Experimentally, FePd3 (Pm-3m) at ambient pressure has a net moment of 1.1 μB/atom (reduced to 0 K, by magnetic induction measurements). When L12 FePd3 (space group Pm-3m, no. 221) (at 10 GPa) is calculated with WC, the net moment is 1.08 μB per atom.
Experimentally, unstrained Co2MnGa (L21, Fm-3m) has a saturation moment per atom of 1.01 μB (spontaneous magnetisation at 4.2 or 5 K). When Heusler Co2MnGa (+1.5% uniaxial strain along [111]) is calculated with DFT-LDA, the net moment is 1.01 μB per atom.
As measured, unstrained Fe3Ge (cubic L1_2 (ε1), Pm-3m) has a saturation moment per atom of 1.65 μB (0 K). We ran LAK on iron germanide (Fe3Ge) (space group Pm-3m, no. 221) (-0.8% biaxial strain in the (001) plane) and found that its net moment is 2.00 μB per atom.
We ran PBEsol+SOC on L12 CrPd3 (-1.5% uniaxial strain along [001]) and found that its net moment is 0.00 μB per atom.